DFT results

## TaPt3 (Pmmn)
r2SCAN results
volume: 16 Å³/atom
experimental value: volume 15.39 Å³/atom (diffraction)